Task: estimate the DFT-r2SCAN result for Zr2Ti2N3 (space group C2/m).
Answer: volume per atom 12.3 Å^3/atom

Task: estimate the DFT-r2SCAN result for YbZn2Sb2 (space group P-3m1).
Answer: volume per atom 25.0 Å^3/atom

Q: What does r2SCAN+D4 give for Sb3TeS2 (space group P-3m1)?
A: The volume per atom is 27.9 Å^3/atom.

Q: What does DFT-r2SCAN give for iron silicide (Fe4Si) (space group I4/m) (NM calculation)?
A: The volume per atom is 10.2 Å^3/atom.

Q: What does DFT-r2SCAN give for chromium cobalt silicide (CrCoSi2) (space group P21)?
A: The volume per atom is 11.3 Å^3/atom.

Q: What does r2SCAN+rVV10 give for MgAu2 intermetallic (space group Pnma)?
A: The volume per atom is 17.1 Å^3/atom.

Q: What does DFT-r2SCAN give for UH8C6O6 (space group P-1)?
A: The volume per atom is 11.2 Å^3/atom.
In experiments on it, the volume is 10.54 Å³/atom (293 K, diffraction).

Q: What does r2SCAN+rVV10 give for SrZnSnSe4 (space group Fdd2)?
A: The volume per atom is 27.8 Å^3/atom.

Q: What does r2SCAN+rVV10 give for magnesium aluminum sulfide (MgAl2S4) (space group P-3m1)?
A: The volume per atom is 20.5 Å^3/atom.
When MgAl2S4 (Pnma) is measured, the volume is 19.10 Å³/atom (diffraction).

Task: estimate the r2SCAN+U+rVV10 result for K2TiF6 (space group P-3m1).
Answer: volume per atom 14.0 Å^3/atom
Experimentally, it has a volume of 14.63 Å³/atom (diffraction).

Task: estimate the r2SCAN+U result for KVO6S (space group P21/c).
Answer: volume per atom 16.0 Å^3/atom

Q: What does DFT-PBEsol give for NbCrSi (space group P-62m)?
A: The volume per atom is 13.7 Å^3/atom.